First-principles data

cubic strontium difluoride by HSE06@PBE -> calculated widest gap near the Fermi level 9.033 eV, calculated gap between filled and empty levels 9.033 eV
In₃GaAs₄ (#160) by B3LYP -> calculated widest gap near the Fermi level 0.508 eV, calculated gap between filled and empty levels 0.508 eV; vs measured: In3GaAs4 (alloy, F-43m): band gap = 0.57 eV (13 K, photoluminescence)
In₃GaP₄ (#1), v(P)⁰ (site 2 of 4), 32 atoms per supercell by DFT (PBEsol) -> calculated widest gap near the Fermi level 0.806 eV, calculated gap between filled and empty levels 0.000 eV; vs measured: In0.75Ga0.25P (P63mc): band gap = 1.6 eV (nanostructure, 10 K, photoluminescence assigned to band-to-band emission)
InGa₃N₄ (#38), v(N)⁰ (next to 3 Ga and 1 In), in-plane biaxial strain of -0.5%, (010) orientation (pseudocubic {110}), 32-atom simulation cell by DFT (PBE) -> calculated widest gap near the Fermi level 1.575 eV, calculated gap between filled and empty levels 0.000 eV; vs measured: InGa3N4 (alloy, P63mc): band gap = 2.55 eV (film, 105 nm, 295 K, optical transmission)
TiSn₃S₇Se (#8), In(Sn) (next to 6 S), 1/6 substitution by revTPSS -> calculated widest gap near the Fermi level 0.545 eV, calculated gap between filled and empty levels 0.000 eV
SrS2 (I4/mcm), Br substituting for S, 1 in 16 by LAK (remark: doubtful) -> calculated widest gap near the Fermi level 1.087 eV; vs measured: SrS2 (C2/c): band gap = 2.47 eV (nanostructure, diffuse reflectance)
InAlN₂ (#160), C(N) (next to 1 Al and 3 In), 1/14 substitution by HSE06 hybrid DFT -> calculated widest gap near the Fermi level 1.117 eV, calculated gap between filled and empty levels 0.000 eV, largest spin moment on one atom 0.260 μB; vs measured: Al0.5In0.5N (alloy, wurtzite, P63mc): optical gap = 2.56 eV (film, sputtered on sapphire, degenerate n-type 10^20-10^21 cm-3, Burstein-Moss shifted)
MgZn2O3 (Cm) by DFT (PBE) -> calculated widest gap near the Fermi level 1.517 eV, calculated gap between filled and empty levels 1.517 eV; vs measured: MgZn2O3 (alloy, P63mc): band gap = 3.99 eV (film, optical transmission)